First-principles data

[SevenNet-0 (machine-learned potential)] Hf2SnAs3 in P-4m2: volume = 20 Å3/atom
[r²SCAN] calcium iodide in P-62m: calculated minimum vertical band gap = 3.465 eV
[GGA-PBEsol] ordered SrAg3Al0.5Ga1.5 in P-6m2: maximum phonon frequency at Γ (simulation cell) = 278.5 cm-1, formation energy referenced to the P6/mmm phases of SrAg3Ga2 and SrAg3Al2 = 0.824 meV atom⁻¹
[r²SCAN] La3YNi4 in Cm: density of electronic states g(E) within roughly 0.4 eV on either side of the Fermi level = 0.775 states/eV per atom, maximum phonon frequency at Γ (simulation cell) = 149.1 cm-1, formation energy referenced to the Cmcm phases of LaNi and YNi = 8.062 meV atom⁻¹
[GGA-PBEsol] Li4IClBr2 in I-4: bulk modulus = 21 GPa
[LMBJ] SrLaAuSTe2 in Cmcm: calculated band gap = 1.1 eV
[HSE] SnGe2C in R3m, under 6 GPa pressure: density of electronic states g(E) within roughly 0.2 eV on either side of the Fermi level = 0.016 states/eV per atom
[r2SCAN+rVV10] SnMn3 in Fm-3m (remark: not the ground state): volume = 16 Å3/atom [experimental value: SnMn3 (P63/mmc): volume = 15.77 Å³/atom (diffraction)]